Cu2(PO4)F (C2/c): calculated and measured properties

### Volume
| source | value | notes |
|---|---|---|
| r²SCAN+U | 10.77 Å³/atom | calculated |
| r²SCAN+U+rVV10 | 10.66 Å³/atom | calculated |
| r²SCAN | 10.77 Å³/atom | calculated |
| expt. | 10.70 Å³/atom | diffraction |